First-principles data

WC predicts that Co5Ni (P2/m) (+1.5% biaxial strain in the (001) plane, other dimensions held) has an average DOS within approximately ±0.2 eV of the Fermi level of 1.118 states/eV per atom, a degree of spin polarisation around EF of -72.70 % and a maximum spin magnetic moment on a single atom of 1.725 μB.

HSE06@PBE gives Hf1 O4 Sn1 (Cmmm) (uniaxially strained by +3% along [100], zero transverse strain) a theoretical band gap of 3.60 eV.

PET-MAD-S 1.6 (machine-learned potential) predicts that GeSiCSn (P3m1) (+0.8% biaxial strain in the (0001) plane) has a ΔE vs. the undeformed cell of 1.593 meV per atom and a mean in-plane normal stress in the tension-positive convention of 1.719 GPa.

PBEsol predicts that AlMoPt2 (Pmm2) has an average DOS within approximately ±0.2 eV of the Fermi level of 0.556 states/eV per atom and an avg. Fermi velocity vF of 3.623 10⁵ m/s.

PBEsol gives Fe5Co3Ni2 (Cmmm) (-1% biaxial strain in the (001) plane) a net spin moment of 1.80 μB/atom.

PBE+D3(BJ) gives 1T-PtSe2 (P-3m1) ((0001) in-plane biaxial strain of +1.2%) a unit cell dimension a of 3.817 Å, a c-axis lattice parameter of 4.729 Å, a D_calc of 9.825 g/cm3, a mean nearest-neighbor separation of 2.537 Å, a shortest center-to-vertex distance in the Pt coordination polyhedron of 2.537 Å and a longest Pt bond length in the first coordination shell of 2.537 Å. Measurements on unstrained PtSe2 (Cd(OH)2 type, P-3m1) find a = 3.728, c = 5.081 Å (293 K, X-ray powder diffraction). Measurements on unstrained PtSe2 (P-3m1) find a density of 9.53 g/cm³.

PBEsol predicts that Ge1 Pt2 Si1 Ti2 (Pmn21) (under uniaxial strain of -1% in the [010] direction) has a ΔE vs. the undeformed cell of 0.977 meV per atom and a uniaxial normal stress (compression negative) of -1.959 GPa.

PBEsol gives Cs1 O1 Se1 Ti1 (Pmm2) a D_calc of 4.377 g/cm3, a mean nearest-neighbor separation of 2.308 Å, a unit cell dimension a of 3.551 Å, a b-axis lattice constant of 4.270 Å, a c-axis lattice parameter of 6.899 Å and an average Cs-site bond length (2 nearest neighbors) of 2.936 Å.

SevenNet-l3i5 (machine-learned potential) gives Hf2 O10 Ti1 Zr2 (R-3m) (remark: without LO-TO splitting) an ω_max(Γ) of 642 cm⁻¹.

r2SCAN predicts that Co1 Fe2 Pt1 (R3m) has a net spin moment of 2.01 μB/atom.

rigid-ion Morse (force field) gives Cr1 Fe1 O3 (R32) a K0 of 233 GPa.

LDA predicts that PdCuSn8 (C222) has an average DOS within approximately ±0.2 eV of the Fermi level of 0.428 states/eV per atom.

PET-OMat-S (machine-learned potential) gives Ni1 Ru5 Ta2 Ti2 (P4mm) an average volume per atom of 14.8 Å³/atom.

SevenNet-l3i5 (machine-learned potential) gives Al2 Bi1 P1 (R-3m) a min. optical phonon freq. at Γ (imag. as negative) of 54.64 cm⁻¹.

PET-OMAD-S (machine-learned potential) predicts that Fe4 In2 Nb1 Ta1 (R-3m) ((0001) in-plane biaxial strain of +1.2%) has a ΔE vs. the undeformed cell of 4.665 meV per atom and a mean in-plane normal stress in the tension-positive convention of 4.430 GPa.

PBE gives Cu2Co2AsSb (P4mm) (-0.75% uniaxial strain along [110]) a unit cell dimension a of 3.853 Å, a c-axis lattice parameter of 5.870 Å, a D_calc of 8.417 g/cm3, a mean nearest-neighbor separation of 2.479 Å, a shortest center-to-vertex distance in the Cu coordination polyhedron of 2.532 Å and a longest Cu bond length in the first coordination shell of 2.744 Å.

r2SCAN predicts that ordered PbS0.5Se0.5 (P4/nmm) ((001) in-plane biaxial strain of -0.75%) has a hole conductivity effective mass (directional harmonic mean) of 0.142 mₑ, a ΔE vs. the undeformed cell of 1.548 meV per atom and a mean in-plane normal stress in the tension-positive convention of -1.147 GPa.

PET-OMat-S (machine-learned potential) predicts that Al1 As3 Ga2 (P3m1) ((0001) in-plane biaxial strain of -1.5%) has a ΔE vs. the undeformed cell of 4.967 meV per atom and a mean in-plane normal stress in the tension-positive convention of -2.288 GPa.

WC predicts that Cd1 Mg2 O4 Zn1 (R3m) (at 4.5 GPa) has a theoretical minimum vertical band gap of 1.610 eV.

PBE gives ZrSn2SiO8 (C2/m) an E_form of -2.24 eV per atom.

PBEsol predicts that h-MgO has an E_form of -2.72 eV per atom. When MgO (phase not stated) is measured, the formation enthalpy is -146.1 kcal/mol (291 K, possibly amorphous, state uncertain).

LDA predicts that PdNi3Ge4 (Pm) (-2.4% biaxial strain in the (010) plane, other dimensions held) has an average DOS within approximately ±0.2 eV of the Fermi level of 0.259 states/eV per atom, a ΔE vs. the undeformed cell of 17.32 meV per atom and a mean in-plane normal stress in the tension-positive convention of -9.215 GPa.

PBEsol gives ordered PtGe0.5Si0.5 (Pmc21) a unit cell dimension a of 3.652 Å, a b-axis lattice constant of 6.030 Å, a c-axis lattice parameter of 5.661 Å, a D_calc of 13.07 g/cm3, a mean nearest-neighbor separation of 2.441 Å and a shortest center-to-vertex distance in the Pt coordination polyhedron of 2.404 Å.

PET-OMat-S (machine-learned potential) predicts that cubic double perovskite CoPb2TeO6 (remark: not the ground state) has an average volume per atom of 13.3 Å³/atom. As measured, it has a volume of 12.82 Å³/atom (diffraction).